Simulation summary

Zn5S4Se (Imm2) / SevenNet-0+D3(BJ) (machine-learned potential) / frequency of the lowest Γ-point optical mode (negative values denote imaginary frequencies): 60.79 cm^-1
rock-salt NaBr (Fm-3m), -2.4% biaxial strain in the (001) plane / AM05 / CBM effective mass: 0.32 m_0
HfMo₂ (Fd3̄m) / SevenNet-l3i5 (machine-learned potential) / frequency of the lowest Γ-point optical mode (negative values denote imaginary frequencies): 103.0 cm^-1
Pb3Si (R3m) / PET-MAD-S 1.6 (machine-learned potential) (remark: without LO-TO splitting) / highest-frequency Γ mode without LO–TO splitting: 285 cm^-1
Mo₂Cr₂CN₃ (P3m1), +0.5% biaxial strain in the (10-10) plane / DFT (PBE) (remark: doubtful) / density of electronic states g(E) within roughly 0.2 eV on either side of the Fermi level: 0.490 states/eV per atom / E_strained − E_unstrained: 1.069 meV per atom / ⟨σ∥⟩ (tension positive): 3.815 GPa
Ag (Fm3̄m), +2% uniaxial strain along [001] / EAM (force field) / E_strained − E_unstrained: 1.203 meV per atom / uniaxial stress σ (positive in tension): 1.165 GPa
SnO2 (P42/nmc), on the lattice of ZrO2 / PET-OMAD-S (machine-learned potential) (remark: without LO-TO splitting) / highest-frequency Γ mode without LO–TO splitting: 697 cm^-1 [measured: unstrained SnO2 (rutile, P42/mnm): highest zone-centre phonon 777 cm⁻¹ (single crystal, B2g mode)]
ordered Zr₀.₅Ti₀.₅Si (Pmn2₁), -2% uniaxial strain along [001] / PET-MAD-S 1.6 (machine-learned potential) / E_strained − E_unstrained: 5.427 meV per atom / uniaxial stress σ (positive in tension): -5.349 GPa
Fe₃Ni₂ (C2/m), -2.25% uniaxial strain along [001] / PET-OMat-S (machine-learned potential) / cell volume per atom: 11.2 A^3/atom
K2GeF6 (P-3m1) / HSE03 / theoretical bandgap energy: 8.40 eV
MnFePtNi (Pmmm) / DFT-LDA / formation energy per atom: -0.09 eV per atom
Ga₂MnO₅ (Cmcm) / PBE+U / magnetic moment per atom: 0.38 μB per atom
CaWO₄ (I4₁/amd) / DFT (PBE) / cell volume per atom: 15.5 A^3/atom [measured: CaWO4 (I41/a): volume 13.04 Å³/atom (298 K, diffraction)]
SnPb₃Te₄ (Pm3̄m) / hybrid DFT (HSE06) / theoretical direct gap Eg,dir: 0.214 eV
Al₂TaCo₃ (Cm) / PET-OMat-S (machine-learned potential) / GH: 62.25 GPa / aggregate Young's modulus Y (VRH): 166.0 GPa / Poisson's ratio (Voigt–Reuss–Hill average): 0.334 / isotropic aggregate VP: 5.330 km s⁻¹ / polycrystalline transverse sound velocity: 2.663 km s⁻¹ / ΘD (elastic): 378.5 K
half-Heusler TiRuSb (F-43m) / AM05 / density of electronic states g(E) within roughly 0.2 eV on either side of the Fermi level: 1.464 states/eV per atom / mean magnitude of the group velocity on the Fermi surface: 2.287 10⁵ m/s